DFT results

β-CuAgPO4, (010)-oriented surface, outermost layer AgCuO2, subsurface O, from the bulk band edges by DFT-r2SCAN => E_vac − E_VBM 7.00 eV
Ti2K6O7 (space group P21/c, No. 14), (10-2)-oriented surface, outermost layer KO, subsurface K, from the bulk band edges by DFT-r2SCAN => E_vac − E_VBM 4.13 eV
CuS2C2N2 (space group P-1, No. 2), (100)-oriented surface, outermost layer S, subsurface C, from the bulk band edges by DFT-HSE06 => E_vac − E_VBM 7.10 eV
HgCdTe2 (space group R3m), (10-14) surface, ending in half a plane of HgCd over 2 Te, from the bulk band edges by r²SCAN+rVV10 => E_vac − E_VBM 5.08 eV
Sc2MnTeO8 (space group Cmmm, No. 65), (010)-oriented surface, outermost layer 2 O, subsurface MnSc2TeO4, from the bulk band edges by r²SCAN+U => E_vac − E_VBM 7.67 eV
cubic SrTiO3 (space group Pm-3m), (210) surface, ending in half a plane of SrO over TiO2, from the bulk band edges by DFT-r2SCAN => E_vac − E_VBM 5.85 eV; vs experiment: SrTiO3 (cubic perovskite, Pm-3m): ionisation energy 7.5 eV ((001) face, photoelectron spectroscopy)
wurtzite GaSb (space group P63mc, No. 186), (21-30)-oriented surface, outermost layer GaSb, subsurface GaSb, from the bulk band edges by r²SCAN+rVV10 => E_vac − E_VBM 4.49 eV; vs experiment: GaSb (F-43m): ionisation energy 4.8 eV (photoemission threshold)
Ba3Sb4O (space group P21/c, No. 14), (011)-oriented surface, outermost layer Sb, subsurface Sb and Sb, from the bulk band edges by DFT-HSE06 => E_vac − E_VBM 3.74 eV
Te2SO7 (space group Pmn21, No. 31), (110)-oriented surface, outermost layer 2 O, subsurface O, from the bulk band edges by DFT-HSE06 => E_vac − E_VBM 8.30 eV
γ-CoV2O6 (space group P-1), (100) surface, ending in 2 O over O, 2 V and 2 O, from the bulk band edges by r²SCAN+U => E_vac − E_VBM 8.24 eV
MgHgCd2Se4 (space group I-42m), (001) surface, ending in half a plane of Cd over 2 Se, from the bulk band edges by r²SCAN+rVV10 => E_vac − E_VBM 5.74 eV
Ga2S3 (space group R-3m, No. 166), (01-15)-oriented surface, outermost layer S, subsurface Ga2S, from the bulk band edges by r²SCAN+rVV10 => E_vac − E_VBM 5.92 eV
C12H6KN4O2S (space group P21/m), (10-1) surface, ending in H over H, C, half a plane of H, C, H, C, CH and N, from the bulk band edges by r²SCAN+rVV10 => E_vac − E_VBM 4.03 eV
MgCr2O4 (space group Cmcm), (001) surface, ending in MgO over O, from the bulk band edges by DFT-HSE06 => E_vac − E_VBM 7.04 eV
MnSb2F12 (space group P-1, No. 2), (001)-oriented surface, outermost layer F, subsurface F, F and Sb, from the bulk band edges by r²SCAN+U+rVV10 => E_vac − E_VBM 9.28 eV
AlGeTe3 (space group P-31m, No. 162), (0001)-oriented surface, outermost layer 3 Te, subsurface Ge, from the bulk band edges by r²SCAN+rVV10 => E_vac − E_VBM 5.53 eV